Calculated properties

Calculations on the Ti-Ag-In compound TiAgIn (P6_3/mmc, #194) with DFT-LDA yield a volume of 17.5 Å³/atom.
With r2SCAN+rVV10, we obtain for the Zr-Au-Zn-Al compound Zr2Au4ZnAl (P-3m1, #164) a volume of 18.2 Å³/atom.
With MACE-MPA-0 (machine-learned potential), we obtain for the Ta-Nb-Ni compound TaNbNi (Cmmm, #65) a volume of 15.7 Å³/atom.
With optB88-vdW, we obtain for Cd2Pb2S3Te (R3m, #160) a volume of 33.9 Å³/atom.
Calculations on ZnN6 (P21/c) (+1.5% biaxial strain in the (100) plane) with r2SCAN+rVV10 yield a volume of 13.6 Å³/atom.
Calculations on the Ru-Zr compound RuZr (R-3m, #166) with SCAN+rVV10 yield a volume of 17.1 Å³/atom. Measurements on RuZr (Pm-3m) find a volume of 17.21 Å³/atom (diffraction).
Calculations on AuC2SV4 (P-6m2, #187) with DFT-LDA yield a volume of 11.3 Å³/atom.
Calculations on Sr3Al2As4 (strontium aluminum arsenide) (C2/c, #15) (+1.5% biaxial strain in the (100) plane) with DFT (PBEsol) yield a volume of 26.8 Å³/atom.
Calculations on BaTcN3 (barium technetium nitride) (Cmcm, #63) with r2SCAN meta-GGA yield a volume of 16.2 Å³/atom.
With DFT (PBEsol), we obtain for CoZn3Te4 (P-42m) a volume of 26.9 Å³/atom.
Calculations on AsIn3Sb2 (P3m1, #156) with DFT-LDA yield a volume of 31.2 Å³/atom.
Calculations on Zr7Au (P4/mmm) with PET-OMAD-S (machine-learned potential) (remark: doubtful: it relaxed to a cell whose proportions differ from the given one's by over 8%) yield a volume of 21.1 Å³/atom.